Computed values

* trigonal LiInTe2 (lithium indium telluride) [P-3m1]: PBEsol (remark: doubtful: the gap is so narrow that the bands may be crossed or inverted) calculated direct band gap 0.893 eV; vs measured: LiInTe2 (chalcopyrite, I-42d): band gap 1.46 eV
* trigonal Zn3Cd3SeTe5 [P3m1], uniaxial [0001] strain of +3%, laterally clamped: r²SCAN (remark: without LO-TO splitting) ω_max(Γ) 206 cm⁻¹
* trigonal CoSrO6Br [P312], uniaxial [0001] strain of +1%, laterally clamped: HSE06 calculated direct band gap 3.102 eV
* orthorhombic GaIn5P6 [C222]: r²SCAN hole eff. mass (directional harmonic avg.) 0.180 m_e
* monoclinic Sb4Te4SeS [P2/m]: r²SCAN+D3(BJ) (remark: doubtful: the gap is so narrow that the bands may be inverted) electron effective mass m* 0.09 m_e
* monoclinic BiInO4 [P2/c], biaxially strained by +3% in the (001) plane, cell otherwise fixed: r²SCAN E_strain 22.24 meV per atom, average of the two in-plane principal stresses (tension taken as positive) 8.416 GPa
* orthorhombic Ni2Co2AsP [Imma]: HSE03 volume 11.4 Å3/atom
* hexagonal ordered Si0.5Ge0.5 [P-6m2]: PET-OMAD-S (machine-learned potential) volume 21.2 Å3/atom
* orthorhombic SnCu2Te3 [Imm2], under 3 GPa: PBEsol volume 26.6 Å3/atom
* trigonal Mn2CaP2 [P-3m1], [0001] axis strained uniaxially by +1.5%: HISS (remark: doubtful) calculated band gap 0.54 eV
* cubic NbO2 (niobium dioxide) [Pa-3]: rVV10 volume 11.1 Å3/atom; vs measured: NbO2 (I41/a): volume 11.72 Å³/atom (diffraction)
* Sr2CaMgZn2N4 [Amm2]: PET-OMAD-S (machine-learned potential) formation energy -0.56 eV per atom
* rhombohedral Rh3CoSe8 [R-3m]: HSE06 (remark: doubtful: it includes the strain energy of another functional's geometry) formation energy -0.36 eV per atom
* trigonal YLa3S6 [P3m1], biaxially strained by -1.5% in the (11-20) plane, cell otherwise fixed: r²SCAN50 calculated direct band gap 5.475 eV
* MgGa2S4 [Cmcm]: PBEsol (remark: doubtful: the gap is so narrow that the bands may be crossed or inverted) calculated direct band gap 0.466 eV
* orthorhombic InZn2NO2 [Cmc2_1], at the lattice parameters of Zn2GaNO2: r²SCAN mean NN distance 1.931 Å, mean distance between the indium site and the 4 closest atoms 2.061 Å
* Pb2CdS2Se [P-3m1]: PBEsol hole eff. mass (directional harmonic avg.) 0.486 m_e, polycrystalline shear modulus in the Voigt-Reuss-Hill approximation 24.78 GPa, modulus of elasticity (Hill average) 65.90 GPa, C11 92.66 GPa, C12 50.57 GPa
* triclinic ordered Lu2Se2.5S0.5 [P-1], at the lattice parameters of Y4Se5S: HSE06 calculated direct band gap 2.479 eV
* hcp ruthenium [P6_3/mmc]: LDA (remark: without LO-TO splitting) ω_max(Γ) 271 cm⁻¹
* orthorhombic Cu2PbO3 [Cmmm]: PBEsol formation energy -0.68 eV per atom
* Tl2HgSiSe4 [I-42m]: MN12-SX calculated band gap 1.83 eV
* tetragonal Li2K2SeTe [P4mm]: PBEsol electron effective mass m* 0.26 m_e
* trigonal Cd2MgS3 [P3m1]: AM05 calculated direct band gap 1.540 eV
* Ta4N3 [I4/mmm], +2.4% uniaxial strain along [001], other dimensions held: LDA DOS near E_F (about ±0.2 eV) 0.329 states/eV per atom, E_strain 13.77 meV per atom, axial stress under uniaxial loading (tensile positive) 15.40 GPa
* cubic Cu3Ga [Pm-3m]: LDA formation energy -0.11 eV per atom
* tetragonal CrVMoNbC2 [P4mm]: PBEsol volume 11.3 Å3/atom
* cubic InMg3Pt2 [Pn-3m]: MS-PBEl formation energy -0.59 eV per atom
* tetragonal ZrHfGe [P4/nmm]: BEEF-vdW formation energy -0.58 eV per atom
* double perovskite HoBa2SbO6, -3% (001) biaxial strain: PBEsol (remark: not the ground state) volume 14.2 Å3/atom
* YNiSi2 [R-3m]: LDA DOS near E_F (about ±0.2 eV) 0.321 states/eV per atom, ⟨v_F⟩ 6.147 10⁵ m/s
* cubic VAu3Se4 [P-43m], +1.5% (110) biaxial strain: TASK calculated direct band gap 0.836 eV
* cubic GaIrZrMg [F-43m]: r²SCAN lowest zone-center optical phonon frequency (negative if imaginary) 136.0 cm⁻¹, orientation-averaged phonon thermal conductivity at room temperature 6.422 W/(m K), mean phonon thermal conductivity κ_ph at room temperature, excluding phonon-isotope scattering 6.509 W/(m K)